With DFT (PBEsol), we obtain for L10 TiAl ((001) in-plane biaxial strain of +3%) a min. optical phonon freq. at Γ (imag. as negative) of 275.9 cm-1, a phonon-limited in-plane resistivity ρab at room temperature of 17.44 uOhm cm, a phonon-limited electrical resistivity ρc at room temperature of 26.86 uOhm cm, a λ of 0.407 and an average distance an electron travels between collisions at room temperature of 5.037 nm. In the lab, unstrained TiAl (phase not stated) shows a resistivity of 48.5 μΩ cm (fused sample).
With PET-OMAD-S (machine-learned potential), we obtain for ε-TiH₂ (I4/mmm) a B0 of 139 GPa. Experiment gives TiH2 (I4/mmm) a bulk modulus of 142 GPa (powder, synchrotron X-ray diffraction to 90 GPa).
With AM05, we obtain for kotulskite (PdTe) an electronic density of states near the Fermi level (within about 0.2 eV) of 0.534 states/eV per atom.
With DFT (PBEsol), we obtain for SnGeSi4 (I-4m2) (+4.5% biaxial strain in the (001) plane) a min. optical phonon freq. at Γ (imag. as negative) of 77.71 cm-1.
With DFT (PBEsol), we obtain for ScInN2 (P3m1) an a-axis lattice constant of 3.536 Å, a unit cell dimension c of 5.460 Å, a theoretical density of 5.274 g/cc and a mean nearest-neighbor separation of 2.111 Å.
Calculations on Ni₂Ga₃ (P-3m1) with DFT (r2SCAN) yield a ρ0 × λ (∥ c) of 18.41 10⁻¹⁶ Ω m².
Calculations on rutile IrO₂ ((100) in-plane biaxial strain of -1.5%) with optB88-vdW yield an electronic density of states near the Fermi level (within about 0.2 eV) of 0.503 states/eV per atom, a total energy per atom referenced to zero strain of 4.923 meV atom⁻¹ and a mean biaxial stress (tension positive) of -4.896 GPa.
Calculations on Rb₃KCl₄ (Pm-3m) with DFT (PBEsol) yield a calculated bandgap of 4.90 eV.